* BaZrN$_{2}$, (100) slab, about 10 Å thick, with calcium in place of the outermost barium: sX-LDA ionisation energy 3.70 eV
* lautite (CuAsS) (Pnma): DFT-r2SCAN lattice constant a 11.34 Å, cell length b 3.770 Å, c 5.409 Å; vs measured: a = 11.356, b = 3.754, c = 5.453 Å (diffraction, on the paper's own axes)
* In4Al2PAs5 (P3m1), neutral As vacancy (site 2 of 5), 36-atom cell: SCAN0 (remark: doubtful) net magnetic moment of the simulation cell (spin only) 1 μ_B
* Nb$_{5}$V$_{2}$CN$_{6}$ (P3m1): AM05 (remark: doubtful: it includes the strain energy of another functional's geometry) formation energy from the elements -1.24 eV per atom
* CsSrBi (P4/nmm), (101)-oriented surface, film thickness 9.6 Å: WC (remark: doubtful: it includes the strain energy of another functional's geometry) γ$_{surf}$ 0.30 J m-2
* MgPtSn (P$\bar{6}$2m): DFT-HSE06 calculated band gap 0.00 eV
* La5PSb4 (I4/mmm), neutral Sb interstitial, 30-atom cell, from the pure elements: DFT-r2SCAN defect formation energy 3.12 eV
* scheelite-type SrMoO$_{4}$ (I4$_{1}$/a), molybdenum-site zinc (Zn$_\text{Mo}$), 1 of 8 replaced: r²SCAN+rVV10 calculated largest spacing between adjacent energy levels near the Fermi level 2.103 eV, calculated HOMO-LUMO gap 1.420 eV
* CdSnZn2O4 (Pm), neutral Zn vacancy (site 1 of 2), 32-atom cell: r²SCAN+D3(BJ)-ATM (remark: doubtful: a label or description may not fit the structure that was computed) calculated largest spacing between adjacent energy levels near the Fermi level 0.803 eV, calculated HOMO-LUMO gap 0.622 eV
* Cs$_{2}$Ga$_{2}$As$_{2}$O (C2/m): DFT-PBEsol (remark: doubtful) mean high-frequency relative permittivity 7.413, static refractive index n(0) averaged over directions 2.723
* UO$_{2}$Br (Cmcm), 2D sheet, 1L: rev-vdW-DF2+U electron affinity (EA) 5.72 eV
* Fe$_{5}$Co$_{2}$Pt$_{2}$Ni (P4mm): r²SCAN+rVV10 (remark: doubtful: it includes the strain energy of another functional's geometry) formation energy from the elements -0.20 eV per atom
* Zr$_{6}$C$_{2}$N (P4$_{2}$/mnm), (001)-oriented surface, film thickness 10.0 Å: DFT-r2SCAN mean nearest-neighbor separation 2.226 Å, separation of the film's two opposite outermost atomic planes 8.191 Å, shortest interatomic distance 2.126 Å
* Zr$_{3}$Pt$_{2}$AuAl$_{3}$ (P31m), neutral vacancy on the gold sublattice (V$_\text{Au}$), relative to the pure elements, supercell of 54 atoms: PET-OMAD-S (machine-learned potential) defect formation energy 2.48 eV
* Ca$_{2}$BiAs (P4/mmm), neutral bismuth-on-arsenic antisite (Bi$_\text{As}$), supercell size: 32 atoms: DFT (LDA) mean density of states in a window of roughly ±0.4 eV centred on E$_{F}$ 0.393 states/eV per atom
* NiAgF2 (R-3m): PBEsol+DMFT maximum long-time d-shell magnetic moment in the paramagnetic phase 1.938 μ_B, instantaneous d-shell moment (maximum over sites) 1.954 μ_B
* Co$_{2}$SnGe (P2$_{1}$/c): DFT-PBEsol volume 14.3 Å^3/atom
* HfTaSi (P4/nmm), (100)-oriented surface, film thickness 11.3 Å: HISS (remark: doubtful: it includes the strain energy of another functional's geometry) γ$_{surf}$ 2.79 J m-2
* IrRh$_{2}$Co$_{4}$ (C2/m), rhodium-site silver (Ag$_\text{Rh}$), 1 of 10 replaced: MACE-MPA-0 (machine-learned potential) energy of substitution 1.19 eV
* Ge$_{2}$AlTaO$_{6}$ (R3), 2D sheet, 1L: rev-vdW-DF2 cleavage energy 0.19 J m-2
* Sc$_{4}$Au$_{3}$In (R$\bar{3}$m), (11$\bar{2}$0)-oriented surface, film thickness 7.2 Å: DFT-r2SCAN γ$_{surf}$ 1.14 J m-2
* VPt$_{2}$S$_{4}$Te$_{2}$ (C2/m), 2D sheet, 1L: DFT (LDA) (remark: doubtful) magnetic moment per atom 0.13 μB per atom
* NbFeB$_{4}$ (P6/mmm), iron-site nickel (Ni$_\text{Fe}$), 1 of 4 replaced: DFT-HSE06 (remark: doubtful: it includes the strain energy of another functional's geometry) energy of substitution -0.78 eV
* spinel Sn$_{3}$N$_{4}$: PET-MAD-S 1.6 (machine-learned potential) formation energy from the elements 0.06 eV per atom